{"compound": "orthorhombic C7 Cr2 Sc5", "space_group": "Cmmm, orthorhombic", "method": "DFT (PBE)", "enthalpy of formation [eV atom⁻¹]": -0.43}
{"compound": "rhombohedral Hf1 Li8 O6", "space_group": "R-3, rhombohedral", "system": "at p = 9 GPa", "method": "DFT (PBEsol)", "volume per atom [Å3/atom]": 8.1}
{"compound": "trigonal ordered Ga0.625Al0.375Te", "space_group": "P3m1, trigonal", "method": "r2SCAN meta-GGA", "CBM effective mass [m_e]": 0.32}
{"compound": "cubic BaTiO3", "space_group": "Pm-3m", "method": "DFT (PBEsol)", "arithmetic mean of the Voigt and Reuss shear moduli [GPa]": 116.4, "polycrystalline Young's modulus (Hill) [GPa]": 287.2, "C11 [GPa]": 319.0, "C12 [GPa]": 109.9, "C44 [GPa]": 125.1, "lab value": "Young's modulus = 120 GPa (cubic, ceramic, above Tc), C11 = 214 GPa (cubic), C12 = 140 GPa (cubic), C44 = 119 GPa (cubic); BaTiO3 (P4mm): shear modulus = 38 GPa (ceramic, 298 K, about 99% dense, ultrasonic)"}
{"compound": "monoclinic GaAlO3", "system": "ε_biax = +1.2% in the (010) plane", "method": "HSE06@PBE", "theoretical band gap [eV]": 4.71, "lab value": "GaAlO3 (alloy, R-3c): band gap = 6.45 eV (film, XPS energy-loss onset)"}
{"compound": "2H-WSSe", "space_group": "P63mc", "method": "PBE+D3(BJ)", "C33 [GPa]": 69.70, "C44 [GPa]": 23.09}
{"compound": "Al4C3", "space_group": "R-3m", "system": "on the lattice of Ga4C3", "method": "DFT (PBE)", "theoretical band gap [eV]": 1.16, "lab value": "unstrained Al4C3 (R-3m): band gap = 3.0 eV (approximate value)"}
{"compound": "monoclinic F5 Mo2 N5 Sn2", "space_group": "Pm, monoclinic", "method": "DFT (PBEsol)", "volume per atom [Å3/atom]": 14.8}
{"compound": "orthorhombic ordered In0.5Al0.5As0.5Sb0.5", "space_group": "Pmm2, orthorhombic", "system": "ε_biax = -1% in the (001) plane", "method": "DFT (PBEsol)", "strain-induced change in total energy [meV per atom]": 1.387, "average in-plane stress (tensile positive) [GPa]": -0.780}
{"compound": "GeSe", "space_group": "P63/mmc", "method": "DFT-LDA", "polycrystalline P-wave velocity [km/s]": 4.321, "transverse elastic wave velocity in the polycrystal [km/s]": 2.377, "Debye temperature from elastic constants [K]": 283.8}
{"compound": "cubic Ag1 Cr4 In1 Se8", "space_group": "F-43m, cubic", "system": "ε_biax = -2.25% in the (111) plane", "method": "MACE-MPA-0 (machine-learned potential)", "volume per atom [Å3/atom]": 22.2}
{"compound": "trigonal ordered Ga0.5Al0.5N", "space_group": "P3m1, trigonal", "system": "ε_biax = +0.5% in the (0001) plane", "method": "DFT (PBE)", "remark": "doubtful: it includes the strain energy of another functional's geometry", "strain-induced change in total energy [meV per atom]": -2.022}